monoclinic InKS$_{2}$ (space group C2/c) by HSE06 -> formation energy -1.08 eV/atom
rhombohedral bismuth(III) iodide by rev-vdW-DF2 -> volume 42.9 Å³/atom; vs observed: volume = 42.23 Å³/atom (diffraction)